DFT results

Al4P3As (R3m) / HSE03 / computed smallest direct gap 2.841 eV
MnZnTe2 (R3m) / PBEsol (remark: not the ground state; doubtful: it includes the strain energy of another functional's geometry) / formation energy -0.11 eV/atom
MgZnO2 (Cm), +1.5% biaxial strain in the (001) plane / LDA / computed smallest direct gap 2.000 eV; vs measured: MgZnO2 (alloy, P63mc): band gap = 4.5 eV (film)
Pt2PdNiSi4 (Pm) / LDA (remark: doubtful: it includes the strain energy of another functional's geometry) / formation energy -0.65 eV/atom
CsCl-type nickel monoaluminide / AM05 / volume 11.7 Å³/atom; vs measured: volume = 11.96 Å³/atom (diffraction)
YSc2In2N5 (Imm2), uniaxial strain ε = -1% along [100] / PBE / volume 12.8 Å³/atom
Na2PtO2 (Immm), uniaxial strain ε = +1.5% along [001] / rev-vdW-DF2 / volume 13.9 Å³/atom; vs measured: unstrained Na2PtO2 (Immm): volume = 13.71 Å³/atom (diffraction)
ordered PbSe0.25S0.25Te0.5 (P2/m) / PBE / elastic Debye temperature 194.2 K
CaCr2Nb2O9 (Aea2) / PBE+U / largest spin moment on one atom 2.980 μB
CSi7 (P3m1), 1.5 GPa / GFN1-xTB (tight binding) / computed band gap 0.00 eV
ScLuO3 (P3m1), uniaxial strain ε = -1% along [1-100] / PBEsol / volume 11.5 Å³/atom
FeRhPdNi (Pmmm) / PET-OMat-S (machine-learned potential) / lowest optical phonon at the zone centre (negative if imaginary) 132.1 cm⁻¹
Ga3PNSb (P3m1) / PBE / volume 20.9 Å³/atom
YSc3GaN5 (I4mm) / B3LYP / computed band gap 1.62 eV
wurtzite indium antimonide (P63mc), biaxially strained by +1% in the (0001) plane / r²SCAN / lattice constant a 4.671 Å / lattice constant c 7.582 Å / density 5.485 g/cm³ / mean distance to the nearest neighbour 2.852 Å / shortest distance from Sb to its first shell of neighbours 2.852 Å / longest distance from Sb to its first shell of neighbours 2.856 Å; vs measured: InSb (P63mc): a = 4.571, c = 7.522 Å (nanostructure, X-ray diffraction); unstrained InSb (F-43m): density = 5.775 g/cm³ (298 K)
alpha-WB (I41/amd), -3% uniaxial strain along [110], other dimensions held / r²SCAN / energy relative to the unstrained cell 22.07 meV/atom / uniaxial stress, positive in tension -23.33 GPa
TaP (tantalum phosphide) (P-6m2), using the MoP cell parameters / PET-MAD-S 1.6 (machine-learned potential) / lowest optical phonon at the zone centre (negative if imaginary) 409.6 cm⁻¹
TiPtSi2 (P4/mmm), on the lattice of TiNiSi2 / r²SCAN / computed band gap 0.00 eV
ordered Mg0.5Cd0.5Se0.75Te0.25 (P3m1), biaxially strained by +1.2% in the (0001) plane / PBE / energy relative to the unstrained cell 1.895 meV/atom / mean in-plane stress, positive in tension 0.833 GPa
NaNbS2 (P63/mmc), -3.6% biaxial strain in the (10-10) plane / HSE06@PBE / computed band gap 1.08 eV
Sr2VTaO6 (I4/m) / PBE+U / volume 12.9 Å³/atom
ordered GaAs0.75P0.25 (Cm), biaxially strained by -2% in the (001) plane / GFN1-xTB (tight binding) / volume 23.0 Å³/atom
ordered In0.4Ga0.6N (R3m), biaxially strained by -2.4% in the (0001) plane / GFN1-xTB (tight binding) / energy relative to the unstrained cell 9.156 meV/atom / mean in-plane stress, positive in tension -4.394 GPa
ordered AlAs0.5P0.5 (P3m1), 17% unlike-species pairs, P3m1 ordering / r²SCAN (remark: doubtful: it includes the strain energy of another functional's geometry) / formation energy -0.68 eV/atom